First-principles data

According to r2SCAN meta-GGA, In2AlAsSb2 (F222) (+3% uniaxial strain along [001]) has a unit-cell edge length a of 3.094 Å, a length of lattice vector b of 7.856 Å, a cell length c of 24.73 Å, a mass density of 6.354 g/cm³, an avg. NN distance rNN of 2.835 Å and a shortest In–X distance (X in the first shell) of 2.860 Å.

At the HSE06 hybrid DFT level, Cu2ZnSnS4 (Pmn21) (at 8 GPa) shows a unit-cell edge length a of 7.418 Å, a length of lattice vector b of 6.443 Å, a cell length c of 6.165 Å, a mass density of 4.953 g/cm³, an avg. NN distance rNN of 2.261 Å and a shortest Zn–X distance (X in the first shell) of 2.277 Å. Measurements on Cu2ZnSnS4 (tetragonal, I-4) at ambient pressure find a density of 4.49 g/cm³ (directly measured density).

According to r2SCAN meta-GGA, La4Ni4Ge2AsP (Imm2) (+1.6% uniaxial strain along [010]) has a unit-cell edge length a of 4.089 Å, a length of lattice vector b of 17.07 Å, a cell length c of 7.109 Å, a mass density of 6.970 g/cm³, an avg. NN distance rNN of 2.602 Å and a shortest P–X distance (X in the first shell) of 2.284 Å.

According to r2SCAN meta-GGA, delta′-Ti2N (I41/amd) (+2.25% biaxial strain in the (110) plane) has a unit-cell edge length a of 4.146 Å, a cell length c of 9.063 Å, a mass density of 4.683 g/cm³, an avg. NN distance rNN of 2.076 Å, a shortest Ti–X distance (X in the first shell) of 2.076 Å and a longest Ti bond length in the first coordination shell of 2.082 Å. In experiments on unstrained Ti2N (P42/mnm), the density is 4.91 g/cm³ (X-ray density). In experiments on unstrained Ti2N (α, tetragonal, I41/amd), a = 4.14, c = 8.805 Å.

At the HSE06 hybrid DFT level, monoclinic TiK2Br4I2 (C2/m) (pressurized to 3 GPa) shows a unit-cell edge length a of 12.86 Å, a length of lattice vector b of 7.112 Å, a cell length c of 7.195 Å, a mass density of 4.268 g/cm³, an avg. NN distance rNN of 2.720 Å and a shortest I–X distance (X in the first shell) of 2.727 Å.

At the r2SCAN meta-GGA level, B19 PtMo shows a unit-cell edge length a of 4.476 Å, a length of lattice vector b of 2.729 Å, a cell length c of 4.954 Å, a mass density of 15.97 g/cm³, an avg. NN distance rNN of 2.729 Å and a shortest Pt–X distance (X in the first shell) of 2.729 Å. Experimentally, PtMo (Pmma) has a = 4.475, b = 2.729, c = 4.914 Å (on the paper's own axes). Experimentally, PtMo (phase not stated) has a density of 15.7 g/cm³ (approximate).

At the r2SCAN+D3(BJ) level, triclinic C12H8N2Te4 (P-1) (-1% isotropic strain within the (001) plane) shows a unit-cell edge length a of 3.426 Å, a length of lattice vector b of 9.270 Å, a cell length c of 10.70 Å, a mass density of 3.448 g/cm³, an avg. NN distance rNN of 1.345 Å and a shortest Te–X distance (X in the first shell) of 1.708 Å.

According to r2SCAN meta-GGA, Sr2Pt4SnGeSi2 (P-4m2) has a unit-cell edge length a of 4.387 Å, a cell length c of 10.27 Å, a mass density of 10.11 g/cm³, an avg. NN distance rNN of 2.653 Å, a shortest Si–X distance (X in the first shell) of 2.399 Å and a longest Si bond length in the first coordination shell of 2.492 Å.

According to DFT (PBEsol), tetragonal Ti2SrEuO6 (I-42m) (pressurized to 4 GPa) has a unit-cell edge length a of 5.415 Å, a cell length c of 7.800 Å, a mass density of 6.262 g/cm³ and an avg. NN distance rNN of 2.059 Å.

According to HSE06 hybrid DFT, tetragonal SnZrPb2O6 (P4/mmm) has a unit-cell edge length a of 4.125 Å, a cell length c of 8.175 Å, a mass density of 8.598 g/cm³ and an avg. NN distance rNN of 2.210 Å.

According to DFT (PBEsol), cubic MoWBa2O6 (Fm-3m) (pressurized to 10 GPa) has a unit-cell edge length a of 7.920 Å, a mass density of 8.696 g/cm³, an avg. NN distance rNN of 2.134 Å and an average W-site bond length (6 nearest neighbors) of 1.963 Å.

According to r2SCAN+D3(BJ), trigonal Bi4As2S3 (P-3m1) has a unit-cell edge length a of 4.104 Å, a cell length c of 16.23 Å, a mass density of 7.591 g/cm³ and an avg. NN distance rNN of 2.818 Å.

According to r2SCAN+rVV10, orthorhombic SnHgS (Cmcm) (pressurized to 0.5 GPa) has a unit-cell edge length a of 3.744 Å, a length of lattice vector b of 14.23 Å, a cell length c of 5.846 Å, a mass density of 7.494 g/cm³, an avg. NN distance rNN of 2.700 Å and a shortest Hg–X distance (X in the first shell) of 2.923 Å.

At the r2SCAN meta-GGA level, YHfFe2CGe2 (Cm) (at 2.5 GPa) shows a unit-cell edge length a of 10.34 Å, a length of lattice vector b of 3.798 Å, a cell length c of 6.571 Å, a mass density of 8.708 g/cm³, an avg. NN distance rNN of 2.120 Å and a shortest Y–X distance (X in the first shell) of 2.562 Å.

At the rVV10 level, C6F8O4 (P-1) (at 4.5 GPa) shows a unit-cell edge length a of 4.210 Å, a cell length c of 9.085 Å, a mass density of 2.686 g/cm³, an avg. NN distance rNN of 1.316 Å, a shortest C–X distance (X in the first shell) of 1.202 Å and a longest C bond length in the first coordination shell of 1.474 Å.

At the r2SCAN+rVV10 level, Zn2HgN6F6 (C2/m) shows a unit-cell edge length a of 5.712 Å, a length of lattice vector b of 9.875 Å, a mass density of 4.043 g/cm³, an avg. NN distance rNN of 1.690 Å and a β (conventional cell) of 93.98 degrees.